At the GGA-PBEsol level, a two-dimensional crystal of monoclinic ThTe2I2 (C2/m) (3L) shows an IP of 5.39 eV.
According to LDA, a neutral scandium-on-nickel antisite (Sc_Ni) in half-Heusler ScNiSb (F-43m) (24-atom supercell, referenced to the pure elements) has an energy of formation of 4.46 eV.
According to r2SCAN+D3(BJ), a selenium substitutional on bromine (Se_Br) (site 1 of 2) in orthorhombic CuHgSBr (Pmma) (25% Se substitution) has a computed widest band gap in the vicinity of the Fermi level of 0.757 eV and a computed energy gap between occupied and unoccupied states of 0.000 eV.
According to optB88-vdW, a (110)-oriented surface of tetragonal Sc3Al2N5 (I4/mmm) (4.3 Å thick layer) (remark: doubtful: it includes the strain energy of another functional's geometry) has a specific surface energy of 1.39 J/m^2.
According to MACE-MPA-0+D3(BJ) (machine-learned potential), corundum-type In2O3 (R-3c) has an atomic volume of 13.0 Å³/atom. As measured, it has a volume of 12.61 Å³/atom (diffraction).
According to PBE0@PBE, the (11-20) surface of InAl2P2As (P3m1) (6.0 Å film) has a computed band gap of 1.84 eV.
At the GGA-PBE level, the (010) surface of Nb2AsP (Imm2) (3.4 Å film) shows an electron affinity χ of 4.82 eV.
At the AM05 level, the (0001) surface of β-Si3N4 (P63/m) (4.4 Å film) shows an electron affinity χ of 4.55 eV. When Si3N4 (amorphous) is measured, the electron affinity is 2 eV.
At the GGA-PBE level, the neutral hafnium vacancy (V_Hf) (site 1 of 2) in orthorhombic Hf3TiC4 (Cmmm) (32-atom supercell, referenced to the pure elements) shows an energy of formation of 9.20 eV.
At the GGA-PBE level, a (11-20)-oriented surface of trigonal Sn4C3Ge (P3m1) (5.6 Å thick layer) shows a work function φ of 4.44 eV.
According to optB86b-vdW, a neutral carbon interstitial defect (C_i) in cubic MoZn7 (Fm-3m) (32-site supercell, μ_Mo at the Mo-rich limit) (remark: doubtful: it includes the strain energy of another functional's geometry) has an energy of formation of 1.94 eV.
At the GGA-PBEsol level, trigonal NbMo2 (P-3m1) shows a near-Fermi-level density of states (DOS, window half-width ≈ 0.2 eV) of 0.875 states/eV per atom.
According to r2SCAN+rVV10, monoclinic NiPS3 (nickel hexathiohypodiphosphate) (C2/m) has a computed widest band gap in the vicinity of the Fermi level of 1.396 eV and a computed energy gap between occupied and unoccupied states of 1.396 eV. Measurements on NiPS3 (C2/m) find an optical gap of 1.8 eV (roughly, the onset of absorption above weak d–d peaks, between 10 and 400 K, by spectroscopic ellipsometry, on a single crystal).
At the LDA level, the neutral copper vacancy (V_Cu) in tetragonal TiCuAl2 (P4/mmm) (supercell size: 32 atoms) shows a near-Fermi-level density of states (DOS, window half-width ≈ 0.4 eV) of 0.493 states/eV per atom.
At the GGA-PBE level, InGaCuO4 (R3m) shows a highest spin magnetic moment among all atomic sites of 0.617 μB.
At the GGA-PBEsol level, a (0001)-oriented surface of hexagonal Sr3CrN3 (P63/m) (13.0 Å thick layer) (remark: doubtful: a reported test of magnetic order or of stability may not show what is said of it) shows a near-Fermi-level density of states (DOS, window half-width ≈ 0.2 eV) of 0.229 states/eV per atom.